First-principles data

BiCoAsO6 (P1, no. 1); r2SCAN+U; calculated smallest valence-to-conduction band separation at the same k-point: 1.31 eV
ScBr3 (C2/c); r2SCAN+rVV10; crystallographic density D_x: 4.00 g cm⁻³; cohesion energy: 4.07 eV per atom [experiment: ScBr3 (R-3): density 3.914 g/cm³, cohesive energy 3.68 eV per atom (heats of formation)]
Y3Pd3Tl2Bi (Amm2, no. 38); DFT-r2SCAN; volume: 22.5 Å^3/atom
Rb2AgPdI6 (P2_1/c, no. 14); r2SCAN+rVV10; crystallographic density D_x: 5.28 g cm⁻³; formation energy with respect to competing phases: 14 meV per atom; cohesion energy: 2.62 eV per atom; DOS at the Fermi level: 0.32 per eV per atom
scheelite-type PbWO4; r2SCAN+rVV10; volume: 14.8 Å^3/atom [experiment: volume 14.91 Å³/atom (diffraction)]
L21 Cu2TiIn; DFT-r2SCAN; G: 53 GPa; E: 141 GPa
LiMgF3 (C2/m); PBE0; calculated smallest valence-to-conduction band separation at the same k-point: 9.84 eV; crystallographic density D_x: 2.69 g cm⁻³; formation energy with respect to competing phases: 29 meV per atom
CsLaCu2Se4 (Pc, no. 7); r2SCAN+rVV10; formation energy with respect to competing phases: 101 meV per atom
VSi2 (Fddd, no. 70); DFT-r2SCAN; net spin moment: 0.00 Bohr magnetons per atom
VNBr2 (C2/m, no. 12); r2SCAN+rVV10; crystallographic density D_x: 4.12 g cm⁻³; formation energy with respect to competing phases: 6 meV per atom; cohesion energy: 4.19 eV per atom
Zr2PI2 (R-3m, no. 166); r2SCAN+rVV10; crystallographic density D_x: 5.80 g cm⁻³; cohesion energy: 5.03 eV per atom; DOS at the Fermi level: 0.24 per eV per atom
K4CuO4 (C2/m, no. 12); DFT-r2SCAN; ΔH_f: -1.17 eV per atom
BaZnBiSb (Cmcm, no. 63), nonmagnetic calculation; DFT-r2SCAN; crystallographic density D_x: 7.02 g cm⁻³; cohesion energy: 2.80 eV per atom; DOS at the Fermi level: 0.10 per eV per atom
Ta2OsIr (I4/mmm, no. 139); DFT-PBE; crystallographic density D_x: 19.04 g cm⁻³; formation energy with respect to competing phases: 61 meV per atom; cohesion energy: 8.39 eV per atom; DOS at the Fermi level: 0.99 per eV per atom
MnFeScO4 (P-4m2, no. 115); DFT-r2SCAN; volume: 11.4 Å^3/atom
Y2Co5B4 (Fmmm); DFT-r2SCAN; crystallographic density D_x: 6.96 g cm⁻³; formation energy with respect to competing phases: 24 meV per atom; cohesion energy: 5.60 eV per atom; DOS at the Fermi level: 0.29 per eV per atom
Sr3Mn2As2F4 (R-3m, no. 166); DFT-r2SCAN; volume: 19.4 Å^3/atom
Hf2BeAl3 (P6_3/mmc, no. 194); DFT-r2SCAN; bulk modulus B_0: 128 GPa
TlCu3S2 (P6_3/mmc, no. 194); DFT-HSE06; calculated smallest valence-to-conduction band separation at the same k-point: 2.26 eV; crystallographic density D_x: 4.82 g cm⁻³; formation energy with respect to competing phases: 25 meV per atom
ScMnC2 (P6_3/mmc, no. 194); DFT-r2SCAN; crystallographic density D_x: 4.84 g cm⁻³; formation energy with respect to competing phases: 3 meV per atom; cohesion energy: 6.00 eV per atom; DOS at the Fermi level: 0.28 per eV per atom
Lu2Y2AgAu3 (I-4m2); DFT-r2SCAN; ΔH_f: -0.77 eV per atom
FeBe2Al2 (I4/mmm, no. 139); DFT-PBE; net spin moment: 0.00 Bohr magnetons per atom
Zn3In2S6 (P3m1, no. 156); DFT-HSE06; calculated smallest valence-to-conduction band separation at the same k-point: 0.77 eV [experiment: band gap 2.8 eV (optical absorption)]
RaBaTi2Se6 (P3m1, no. 156); HSEsol; calculated bandgap: 0.29 eV